Measurements on CuGaO2 (R-3m) find a volume of 11.32 Å³/atom (diffraction). At the MACE-MPA-0 (machine-learned potential) level, copper gallium oxide (space group R3m, No. 160) shows an atomic volume of 12.6 Å3/atom.